{"compound": "CoAl3", "space_group": "C2/m", "method": "r²SCAN", "crystal density [g/cc]": 4.07, "energy relative to competing phases [meV/atom]": 1, "crystal binding energy relative to isolated atoms [eV atom⁻¹]": 4.24, "N(EF) [per eV per atom]": 0.24}
{"compound": "MoV2HfO10", "space_group": "Pc", "method": "HSE", "calculated band gap [eV]": 3.50}
{"compound": "MgBe2P2O8", "space_group": "P21/c", "method": "a hybrid's calculation of manganese's light (HSE06 ΔSCF on r2SCAN+U's structure, scaled to measurement)", "Eem(Mn²⁺) [eV]": 1.49}
{"compound": "Sn16Ni16Zr15Sb", "space_group": "I-43m", "method": "r²SCAN", "remark": "the magnetic order is undecided", "maximum on-site magnetic moment [μB]": 0.11, "net magnetization [T]": 0.01, "absolute DOS spin polarization at EF [%]": 0.00}
{"compound": "Ca10CO27P6", "space_group": "P1", "method": "HSE", "calculated minimum direct band gap [eV]": 7.09}
{"compound": "GaPt2GeSe8", "space_group": "C2/m", "method": "r2SCAN+D4", "shear modulus [GPa]": 26, "Young's modulus E [GPa]": 66}
{"compound": "ordered BeGe0.5Si0.5P2", "space_group": "I-42m", "method": "r2SCAN+rVV10", "crystal density [g/cc]": 2.97, "crystal binding energy relative to isolated atoms [eV atom⁻¹]": 4.25}
{"compound": "Al3V2C", "space_group": "P63/mmc", "method": "r2SCAN+rVV10", "net magnetic moment μ [μB/atom]": 0.00}